Computed values

* cubic Ir1 Mg1 Ni1 Zr1 [F-43m]: HSE density of states within about 0.2 eV of the Fermi energy 0.527 states/eV per atom, mean Fermi speed 5.605 10⁵ m/s
* CaSbO2Cl [P21/m]: SOGGA11-X calculated electronic band gap 6.13 eV
* rhombohedral F6 Na1 Ru1 [R-3], under biaxial strain of -1% in the (0001) plane: r²SCAN (remark: without LO-TO splitting) maximum zone-center phonon frequency (no LO-TO splitting) 659 1/cm
* orthorhombic Al2 Ga1 N4 Sc1 [Pmm2], (001) plane strained biaxially by +4.5%, remaining dimensions unchanged: HSE calculated electronic band gap 3.76 eV
* zinc-blende ZnS [F-43m]: r2SCAN+D4 static dielectric constant κ 8.4 [lab value: static permittivity = 8.9 (300 K, oscillator fit to infrared reflectivity)]
* Rb2PoCl6 [Fm-3m]: PBEsol+SOC volume 30.6 Å³ per atom
* orthorhombic B1 Ga1 In2 Sb4 [Pmm2]: PET-OMAD-S (machine-learned potential) volume 28.2 Å³ per atom
* Hf2SnSSe5 [P3m1], +2.4% uniaxial strain along [11-20]: vdW-DF2 volume 28.5 Å³ per atom
* wurtzite AlSb [P63mc], +1.5% biaxial strain in the (0001) plane, other dimensions held: PBEsol+D3 calculated direct gap Eg,dir 0.842 eV [lab value: unstrained AlSb (zincblende, F-43m): smallest direct gap = 2.3 eV (295 K, critical point E0, electroreflectance)]
* orthorhombic La1 Si2 Y1 [Amm2], in the CaLaSi2 lattice: TM calculated electronic band gap 0.00 eV
* orthorhombic Mo1 Ni1 Ru1 W1 [Pmm2]: HSE density of states within about 0.2 eV of the Fermi energy 0.677 states/eV per atom, mean Fermi speed 4.373 10⁵ m/s
* cubic Ag4 Nb1 Pt1 [F-43m]: AM05 ΔEf 0.33 eV per atom